When L12 Au3Pd in Pm-3m is calculated with DFT (PBE), the average Fermi velocity is 9.190 10⁵ m/s.

When OsTi in Pm-3m (at the lattice parameters of HfOs) is calculated with DFT (PBEsol) (remark: doubtful), the average Fermi velocity is 5.049 10⁵ m/s.

We ran r²SCAN+SOC on TiTaCu2 in P-6m2 (remark: doubtful) and found that its average Fermi velocity is 2.589 10⁵ m/s.

We ran RPBE on D022 VAl3 in I4/mmm (+1% biaxial strain in the (001) plane) and found that its average Fermi velocity is 2.131 10⁵ m/s.

We ran DFT (PBEsol) on PbSn2 in Fm-3m (at the lattice parameters of PtSn2) and found that its average Fermi velocity is 12.13 10⁵ m/s.

We ran WC on CsCl-type CaPd (remark: doubtful) and found that its average Fermi velocity is 4.490 10⁵ m/s.

When cubic rhenium trioxide in Pm-3m ((111) in-plane biaxial strain of -2%) is calculated with r2SCAN meta-GGA, the average Fermi velocity is 9.060 10⁵ m/s, the directionally averaged bare plasma frequency is 5.960 eV, the bare in-plane plasma frequency ωp,ab is 5.903 eV, the c-axis unscreened plasma energy is 6.072 eV, the ρ × λ (directional average) is 12.71 10⁻¹⁶ Ω m² and the in-plane ρλ product is 12.84 10⁻¹⁶ Ω m². As measured, unstrained ReO3 (Pm-3m) has a plasma energy of 5.5 eV.

We ran DFT-LDA on nickeline (NiAs) in P63/mmc (remark: doubtful) and found that its average Fermi velocity is 5.533 10⁵ m/s.

When AgTi2 in I4/mmm (at the lattice parameters of Zr2Ag) is calculated with DFT (PBE), the average Fermi velocity is 3.019 10⁵ m/s.

When AuInPd2 in P-3m1 (at the lattice parameters of AuAg2In) is calculated with LAK (remark: doubtful), the average Fermi velocity is 6.346 10⁵ m/s.

We ran DFT-LDA on body-centered cubic barium (at p = 6 GPa) (remark: doubtful) and found that its average Fermi velocity is 4.977 10⁵ m/s.

We ran DFT (PBE) on TaMo in Pm-3m (remark: doubtful) and found that its average Fermi velocity is 7.454 10⁵ m/s.

We ran DFT (PBEsol) on TaWMo2 in Fm-3m (remark: doubtful) and found that its average Fermi velocity is 7.348 10⁵ m/s.

We ran DFT (PBEsol) on ScIn3 in Pm-3m (on the lattice of LaIn3) and found that its average Fermi velocity is 6.114 10⁵ m/s.

We ran r2SCAN meta-GGA on L12 In3Y (at p = 6 GPa) (remark: doubtful) and found that its average Fermi velocity is 6.963 10⁵ m/s.

When AgCo2Ta in P4/mmm is calculated with DFT (PBEsol), the average Fermi velocity is 4.216 10⁵ m/s, the Hill shear modulus is 108.6 GPa, the aggregate Young's modulus Y (VRH) is 281.7 GPa, the single-crystal elastic constant C11 is 353.1 GPa, the single-crystal elastic constant C12 is 139.1 GPa and the single-crystal elastic constant C13 is 196.1 GPa.

We ran DFT (PBEsol) on ordered W0.25Mo0.75 in P4/mmm and found that its average Fermi velocity is 4.882 10⁵ m/s, its directionally averaged bare plasma frequency is 7.957 eV, its bare in-plane plasma frequency ωp,ab is 8.062 eV, its c-axis unscreened plasma energy is 7.744 eV, its ρ × λ (directional average) is 6.724 10⁻¹⁶ Ω m² and its in-plane ρλ product is 6.578 10⁻¹⁶ Ω m².

When L12 Pd3Ti (at the lattice parameters of TiZn3) is calculated with PW91, the average Fermi velocity is 2.467 10⁵ m/s.

We ran DFT-LDA on Ga2Y in P6/mmm ((11-20) in-plane biaxial strain of -0.75%) and found that its average Fermi velocity is 6.395 10⁵ m/s.

We ran DFT-LDA on Au2InSn in P3m1 and found that its average Fermi velocity is 10.17 10⁵ m/s.

When Ag2Sn in R-3m is calculated with revPBE (remark: doubtful), the average Fermi velocity is 11.28 10⁵ m/s.

When hcp rhenium ((10-10) in-plane biaxial strain of +1.5%) is calculated with r2SCAN meta-GGA (remark: doubtful), the average Fermi velocity is 5.203 10⁵ m/s.

When hexagonal nickel(II) telluride is calculated with WC+SOC, the average Fermi velocity is 4.953 10⁵ m/s.

We ran r2SCAN meta-GGA on Ga2GeLi in Fm-3m (remark: doubtful) and found that its average Fermi velocity is 7.521 10⁵ m/s.

We ran vdW-DF2 on Ga3Ta in I4/mmm (remark: doubtful) and found that its average Fermi velocity is 3.650 10⁵ m/s.

When NaPd in Fd-3m is calculated with DFT-LDA, the average Fermi velocity is 4.750 10⁵ m/s.

When CuGaTi2 in P4/mmm is calculated with DFT (PBE) (remark: doubtful), the average Fermi velocity is 2.654 10⁵ m/s.

When L12 ScGa3 in Pm-3m is calculated with DFT (PBEsol) (remark: doubtful), the average Fermi velocity is 6.177 10⁵ m/s.

When α′-Ag3In is calculated with DFT-LDA, the average Fermi velocity is 12.48 10⁵ m/s.

We ran DFT (PBE) on strontium monosilicide in Cmcm (at the lattice parameters of CaSi) (remark: doubtful) and found that its average Fermi velocity is 3.435 10⁵ m/s.

When LaPb3 in Pm-3m (at p = 2 GPa) is calculated with DFT (PBE) (remark: doubtful), the average Fermi velocity is 5.147 10⁵ m/s.

We ran optB88-vdW on MoTaTi in P3m1 (remark: doubtful) and found that its average Fermi velocity is 3.160 10⁵ m/s.